Simulation summary

MgCaO2 (Pmmn) by HSE06 → calculated smallest direct gap 5.908 eV
rock-salt GaN (Fm-3m), biaxial ε∥ = +1.5%, (110) plane by HSE06 → calculated smallest direct gap 3.778 eV, energy relative to the unstrained cell 7.423 meV/atom, mean in-plane stress, positive in tension 8.312 GPa [experimental value: unstrained GaN (hexagonal, P63mc): band gap 3.5 eV (0 K)]
TiPtSi (F-43m), +1% biaxial strain in the (110) plane by PBEsol → calculated smallest direct gap 1.581 eV
Ag2CdGeSe2Te2 (C2) by HISS → calculated smallest direct gap 1.134 eV
Mg4Cd2TeSe5 (P1) by TPSSh → calculated smallest direct gap 2.567 eV
Hf2ZrSiO8 (I-42m) by HSE06 → calculated smallest direct gap 5.967 eV
Li2AlGaI8 (C2), +1.5% uniaxial strain along [001], other dimensions held by DD-PBE0 → calculated smallest direct gap 4.933 eV
InAl3P3Sb (Pmm2), on the lattice of GaAl3P3Sb by evGW0@r2SCAN → calculated smallest direct gap 1.722 eV
CdAs2 (I4122), uniaxial [001] strain of -1.6% by LDA → calculated smallest direct gap 0.851 eV
Na3As-type Na3Sb, at a pressure of 4 GPa by TPSSh → calculated smallest direct gap 1.454 eV [experimental value: Na3Sb (hexagonal, Na3As type, P63/mmc): band gap 1.1 eV (n-type)]
Zr3N4 (R-3m), biaxial ε∥ = +0.8%, (0001) plane by DD-RSH-CAM → calculated smallest direct gap 2.061 eV [experimental value: unstrained Zr3N4 (cubic Th3P4 type, I-43d): band gap 1.6 eV (direct; spectroscopy combined with theory, soft X-ray spectroscopy)]
LiLa2AuO2Te2 (P-4m2), biaxial ε∥ = +1.5%, (001) plane by WC → calculated smallest direct gap 1.210 eV
LaPbSbO6 (P312), at a pressure of 10 GPa by DD-r2SCANH → calculated smallest direct gap 5.143 eV
SrTiN2 (P4/nmm) by SCAN+rVV10 → calculated smallest direct gap 1.140 eV [experimental value: band gap 1.63 eV (polycrystal, optical absorption edge)]
GaAl2P3 (P3m1), at a pressure of 4 GPa by DD-PBE0 → calculated smallest direct gap 3.039 eV
HgSc2Se4 (P-42m) by B1WC → calculated smallest direct gap 2.180 eV
Be2HgZnSe4 (P3m1) by MGGAC → calculated smallest direct gap 1.691 eV
Ga2AlN3 (P3m1), at 5 GPa by QSGW → calculated smallest direct gap 4.731 eV [experimental value: Ga2AlN3 (alloy, P63mc): band gap 4.09 eV (film, photoluminescence peak)]
SrSnNb2O8 (C2/m) by PBEsol → calculated smallest direct gap 4.190 eV
AuAlSe2 (I-42d) by HSE06 → calculated smallest direct gap 1.154 eV
GaAlB2Sb4 (Pmm2), biaxial ε∥ = +3%, (001) plane by HSE06 → calculated smallest direct gap 0.466 eV, energy relative to the unstrained cell 17.34 meV/atom, mean in-plane stress, positive in tension 3.763 GPa
GaAl2P2Sb (Imm2), in the GaAl2P2As lattice by PBEsol0 → calculated smallest direct gap 2.050 eV
Ag2HgGeS4 (I-42m), -3% biaxial (001) strain at constant perpendicular cell length by r2SCAN → calculated smallest direct gap 0.724 eV
Rb2NaInCl6 (Fm-3m) by HSEsol → calculated smallest direct gap 4.472 eV, median energy of the optical transitions 10.91 eV